ZnLiAsO4 in I-4 was studied in r2SCAN+rVV10, where its calculated smallest direct gap equals 4.139 eV. Within HSEsol, Na3PSe4 in Pmn21 (on the lattice of Ag3PSe4) is found to have a calculated smallest direct gap of 2.387 eV. Experiment gives Al3Ga2N5 (alloy, P63mc) a band gap of 5.0 eV (film, 10 K, band-edge photoluminescence peak). Al3Ga2N5 in I4/mmm (under +3.6% shear between [110] and [001]) was studied in PBEsol+D3(BJ), where its calculated smallest direct gap equals 2.616 eV. Ga4BAs5 in R3m was studied in MGGAC, where its calculated smallest direct gap equals 0.771 eV. Sr5SSe4 in I4/mmm (at 2 GPa) was studied in HSE06, where its calculated smallest direct gap equals 3.084 eV. TeSe3O8 in Ama2 (-3% uniaxial strain along [010], other dimensions held) was studied in rVV10, where its calculated smallest direct gap equals 3.098 eV. Within r2SCAN, WMoAgCs3O8 in P3m1 (constrained to the Cs3NaMoWO8 lattice) is found to have a calculated smallest direct gap of 4.127 eV. CdAuCsSe2 in Cmme (+1.5% biaxial strain parallel to (001)) was studied in WC, where its calculated smallest direct gap equals 2.038 eV. Within GLLB-SC, Zr2TiS3Se3 in P3m1 is found to have a calculated smallest direct gap of 0.893 eV. In the lab, ZnS (P63mc) shows a band gap of 3.85 eV (4H). 4H-ZnS in P6_3mc was studied in PBEsol, where its calculated smallest direct gap equals 2.122 eV. AlIn5N6 in P-4m2 was studied in HSE06, where its calculated smallest direct gap equals 0.961 eV. Experiment gives unstrained NbCuO3 (C2/m) a smallest direct gap of 2.09 eV (powder, diffuse reflectance). Within GW (G0W0 from r2SCAN), NbCuO3 in C2/m (-2% biaxial strain parallel to (001)) is found to have a calculated smallest direct gap of 2.543 eV.